DFT results

We ran vdW-DF2 on Ta7Co (I4/mmm) and found that its volume is 18 Å³ per atom.
We ran GGA-PBEsol on CaC2 (P-1) (started as P-1 (form 1)) and found that its volume is 15 Å³ per atom. Experimentally, it has a volume of 16.32 Å³/atom (diffraction).